Sr2RuSnO6 (space group Fm-3m) | GGA-PBEsol | heat of formation -2.04 eV atom⁻¹
In3GaSe4 (space group P3m1), +0.5% biaxial strain in the (0001) plane | rev-vdW-DF2 | energy difference ΔE with respect to the unstrained lattice 0.333 meV/atom | average in-plane stress (tensile positive) 0.392 GPa
La2YLuO6 (space group P3m1), +1.5% [11-20] uniaxial strain | GGA-PBE | atomic volume 14.9 A^3/atom
ZnSnO2 (space group P4mm) | r²SCAN (remark: doubtful) | hole eff. mass (directional harmonic avg.) 0.870 m0
Zr2Si2SO7 (space group Cm) | r²SCAN (remark: doubtful) | b lattice parameter 6.609 Å
vacancy-ordered double perovskite Rb2SnBr6, under biaxial strain of -1.5% in the (110) plane | LDA | atomic volume 29.4 A^3/atom
CaFCl (space group P4/nmm), under biaxial strain of +0.75% in the (001) plane | LDA | cell parameter a 3.808 Å | unit cell dimension c 6.572 Å | density 3.294 g/cc | mean nearest-neighbour distance 2.498 Å | minimum first-shell distance around F 2.301 Å | d_max from F to its first coordination shell 2.301 Å; vs experiment: unstrained CaFCl (PbFCl type, P4/nmm): a = 3.9 Å
Cs2Fe4Zn2O7 (space group P42/mnm) | PBE+U | atomic volume 15.0 A^3/atom
CsI (space group P63/mmc), external pressure of 1 GPa | PBE0 | calculated band gap 5.59 eV; vs experiment: CsI (Pm-3m) at ambient pressure: band gap 6.4 eV
LuYAl2O6 (space group P4/mmm), external pressure of 16 GPa | WC | electron band mass 0.43 m0
MgCaZn2O4 (space group P-42m) | GGA-PBEsol | calculated band gap 1.75 eV
sphalerite-type CdSe, external pressure of 8 GPa | Stillinger-Weber (force field) | atomic volume 24.4 A^3/atom; vs experiment: CdSe (P63mc) at ambient pressure: volume 28.05 Å³/atom (diffraction)
PbLaFe2O6 (space group R32) | revTPSS | magnetic moment 0.66 μB per atom
ordered GaP0.5As0.5 (space group P3m1), under biaxial strain of -1.5% in the (0001) plane | LDA | calculated smallest direct gap 0.985 eV; vs experiment: GaP0.5As0.5 (alloy, F-43m): smallest direct gap 2.04 eV (polycrystal, 1e+17 carriers per cm³, 300 K, electroreflectance)
MoAl2 (space group P4/mmm), under biaxial strain of +1.5% in the (001) plane | GGA-PBE | cell parameter a 4.632 Å | unit cell dimension c 2.742 Å | density 4.232 g/cc | mean nearest-neighbour distance 2.691 Å | minimum first-shell distance around Mo 2.691 Å | d_max from Mo to its first coordination shell 2.742 Å
Ag2In (space group P63/mmc) | GGA-PBEsol | heat of formation -0.03 eV atom⁻¹
BaFe2PbO6 (space group P4/mmm), under biaxial strain of -2.4% in the (001) plane | MACE-MPA-0 (machine-learned potential) | atomic volume 12.5 A^3/atom
Ba3Mn2O8 (space group R-3m) | GGA-PBEsol | electron band mass 1.64 m0
GaAl2As3 (space group P3m1), +1.5% equibiaxial strain in (0001), other strain components zero | revPBE+D3(BJ) | energy difference ΔE with respect to the unstrained lattice 5.505 meV/atom | average in-plane stress (tensile positive) 2.612 GPa
CsNiCl3-type CsCdBr3, +1% [11-20] uniaxial strain | GGA-PBE | cell parameter a 7.895 Å | unit cell dimension c 6.905 Å | density 4.292 g/cc | mean nearest-neighbour distance 3.041 Å | minimum first-shell distance around Cd 2.813 Å | d_max from Cd to its first coordination shell 2.819 Å; vs experiment: unstrained CsCdBr3 (P63/mmc): a = 7.675, c = 6.722 Å (X-ray diffraction); unstrained CsCdBr3 (hexagonal, P63/mmc): density 4.77 g/cm³
FePtPdNi (space group Pmmm) | RPBE | calculated band gap 0.00 eV
BaSrNb2O6 (space group P4/mmm) | MACE-MPA-0 (machine-learned potential) | B0 163 GPa
YScGaN3 (space group P3m1), under biaxial strain of -1.2% in the (0001) plane | SevenNet-l3i5 (machine-learned potential) | atomic volume 11.9 A^3/atom
Hf2ZrTiO8 (space group Pmm2), external pressure of 3 GPa | MACE-MPA-0 (machine-learned potential) | atomic volume 11.0 A^3/atom
RuCo2PdSi8 (space group Pmmm), external pressure of 12 GPa | GGA-PBEsol | cell parameter a 3.685 Å | b lattice parameter 5.743 Å | unit cell dimension c 7.350 Å | density 5.872 g/cc | mean nearest-neighbour distance 2.276 Å | minimum first-shell distance around Si 2.234 Å
Sn4S3Se, sheet | GLLB-SC | calculated band gap 1.43 eV
cubic ZnTe, +2.4% equibiaxial strain in (001), other strain components zero | bond-order (force field) | energy difference ΔE with respect to the unstrained lattice 11.13 meV/atom | average in-plane stress (tensile positive) 2.493 GPa
zincblende InN, under biaxial strain of +3% in the (111) plane | GGA-PBE | cell parameter a 5.111 Å | density 6.419 g/cc | mean nearest-neighbour distance 2.189 Å | minimum first-shell distance around In 2.189 Å | d_max from In to its first coordination shell 2.222 Å | strain component in the direction normal to (111) -1.779 %; vs experiment: unstrained InN (3C, F-43m): a = 4.98 Å (298 K); unstrained InN (cubic, F-43m): density 6.97 g/cm³ (X-ray)
ordered In0.8Al0.2P (space group Imm2) | PET-OMat-S (machine-learned potential) | shear modulus (VRH average) 34.19 GPa | VRH-averaged elastic modulus E 86.82 GPa | νH 0.270 | hardness (Vickers, empirical estimate) 5.163 GPa | polycrystalline P-wave velocity 5.061 km s⁻¹ | isotropic aggregate VS 2.842 km s⁻¹
O3-type NaCrO2 | r²SCAN (remark: not the ground state) | atomic volume 10.2 A^3/atom
Hf2Rh (space group I4/mcm) | PET-OMAD-S (machine-learned potential) | lowest Γ-point phonon frequency excluding acoustic modes (imaginary reported as negative) 66.92 1/cm
ordered Si0.5Ge0.5 (space group P3m1), +1.2% [11-20] uniaxial strain | GFN1-xTB (tight binding) | energy difference ΔE with respect to the unstrained lattice 1.098 meV/atom | tension-positive uniaxial stress 1.256 GPa